Within HSE06+D3(BJ), Au<sub>2</sub>F<sub>8</sub>Mg (C2/m) is found to have a lowest optical phonon at the zone centre (negative if imaginary) of 33.39 cm⁻¹.
AlInN<sub>2</sub> (R-3m) (under an applied pressure of 10 GPa) was studied in DD-PBE0, where its calculated smallest direct gap equals 3.748 eV. Experiment gives Al0.5In0.5N (alloy, wurtzite, P63mc) an optical gap of 2.56 eV (film, sputtered on sapphire, degenerate n-type 10^20-10^21 cm-3, Burstein-Moss shifted).
Within SCAN, AgSn<sub>2</sub>Y (P4/mmm) is found to have a density of states within about 0.2 eV of the Fermi level of 0.421 states/eV per atom.
Within r2SCAN, AlCOSc (P6<sub>3</sub>mc) (uniaxial [1-100] strain of +1.6%) is found to have an energy relative to the unstrained cell of 2.812 meV/atom and a uniaxial stress, positive in tension of 4.971 GPa.
Within r2SCAN, AgBaCa<sub>3</sub>Zn (Imm2) is found to have a mean distance from Ag to its 8 nearest neighbours of 3.263 Å.
Within HSE06, rock-salt PbSe (Fm-3m) (+5.4% shear strain between [001] and [110]) is found to have a calculated band gap of 0.4 eV. Experiment gives unstrained PbSe (Fm-3m) a band gap of 0.27 eV (powder, diffuse reflectance).
Within PET-OMAD-S (machine-learned potential), Cd<sub>2</sub>Se<sub>3</sub>TeZn<sub>2</sub> (Pm) is found to have a lowest optical phonon at the zone centre (negative if imaginary) of 32.26 cm⁻¹.
Within PBEsol, rhombohedral Ca<sub>3</sub>O<sub>5</sub>Si is found to have a lattice constant a of 7.091 Å, a lattice constant c of 25.06 Å, a density of 3.127 g/cm³, a mean distance to the nearest neighbour of 1.951 Å, a shortest distance from Ca to its first shell of neighbours of 2.303 Å and a longest distance from Ca to its first shell of neighbours of 2.468 Å. In experiments on it, a = 7.057, c = 24.974 Å (R, single crystal, stabilised with Sr) and the density is 3.139 g/cm³ (hatrurite, 298 K).